DFT-r2SCAN gives rhombohedral digallium trisulfide (Ga2S3) (space group R-3) (remark: without LO-TO splitting) a highest zone-center phonon of 354 cm-1. Measurements on Ga2S3 (Cc) find a highest zone-centre phonon of 407 cm⁻¹ (powder, Raman scattering). RPBE predicts that tetragonal F2HfTe (space group P4/mmm) (remark: without LO-TO splitting) has a highest zone-center phonon of 378 cm-1.